Simulation summary

formula & symmetry & case & theory & remark & result & observed \\
\hline
trigonal magnesium cadmium selenide MgCd$_5$Se$_6$ & P3m1, No. 156 & - & HSE06@PBE & - & computed smallest valence-to-conduction band gap at the same k-point 1.654 eV & - \\
trigonal yttrium gallium aluminum nitride YGa$_2$Al$_3$N$_6$ & P3m1, No. 156 & - & PW91 & - & harmonic average of the effective mass of holes over crystal directions 1.041 mₑ & - \\
trigonal Mo$_4$S$_5$Se$_3$ & P3m1, No. 156 & under biaxial strain of -1% in the (0001) plane & DFT (LDA) & - & harmonic average of the effective mass of holes over crystal directions 1.075 mₑ & - \\
rhombohedral Cs$_2$ZrBr$_3$I$_3$ & R3m, No. 160 & - & DFT-r2SCAN & - & volume per atom 42.0 Å3/atom & - \\
alpha-lithium gallate & - & under uniaxial strain of +1.2% in the [11-20] direction & WC & doubtful & harmonic average of the effective mass of holes over crystal directions 1.560 mₑ & - \\
bcc rubidium & - & - & rev-vdW-DF2 & - & volume per atom 85.3 Å3/atom & volume 88.56 Å³/atom (90 K, diffraction) \\
tetragonal YCd$_4$PO$_4$ & P4/mmm, No. 123 & - & DFT-r2SCAN & - & Voigt–Reuss–Hill shear modulus 40.54 GPa; VRH Young's modulus 107.2 GPa; elastic stiffness constant C$_{11}$ 175.3 GPa; elastic stiffness constant C$_{12}$ 96.64 GPa; elastic stiffness constant C$_{13}$ 53.63 GPa & - \\
rhombohedral bismuth indium gallium oxide Bi$_2$InGaO$_6$ & R3, No. 146 & - & MACE-MPA-0 (machine-learned potential) & - & softest optical mode frequency at q = 0 (negative if unstable) 86.10 1/cm & - \\
trigonal hafnium titanium sulfide Hf$_2$TiS$_6$ & P-3m1, No. 164 & - & PET-OMat-S+D3(BJ) (machine-learned potential) & - & volume per atom 20.5 Å3/atom & - \\
HgZnTe2 & R3m & +1.5% shear strain between [1-100] and [0001] & Stillinger-Weber (force field) & - & ΔE vs. the undeformed cell 0.306 meV per atom; shear stress component 0.213 GPa & - \\
calcite-type scandium borate & - & - & AM05 & - & volume per atom 9.9 Å3/atom & volume 9.93 Å³/atom (diffraction) \\
tetragonal platinum copper oxide PtCu$_2$O$_4$ & I4$_1$/a, No. 88 & - & PET-MAD-S 1.6 (machine-learned potential) & without LO-TO splitting & maximum zone-center phonon frequency (no LO-TO splitting) 647 1/cm & - \\
cuprite (cuprous oxide) & - & under biaxial strain of -0.75% in the (001) plane & PBE0 & - & computed band-gap energy 2.86 eV & unstrained Cu2O (cuprite, Pn-3m): band gap 2.17 eV \\
orthorhombic Sn$_2$SSe & Pmn2$_1$, No. 31 & under uniaxial strain of -1% in the [001] direction & rev-vdW-DF2 & - & harmonic average of the effective mass of holes over crystal directions 0.234 mₑ; ΔE vs. the undeformed cell 0.220 meV per atom; uniaxial stress (+ tensile, − compressive) -0.250 GPa & - \\
hafnium titanium sulfide Hf$_3$TiS$_8$ & - & 2D slab & DFT-PBEsol & - & VBM depth below vacuum 6.14 eV & - \\
hexagonal WMoS$_2$Se$_2$ & P-6m2, No. 187 & - & DFT-r2SCAN & - & harmonic average of the effective mass of holes over crystal directions 0.718 mₑ & - \\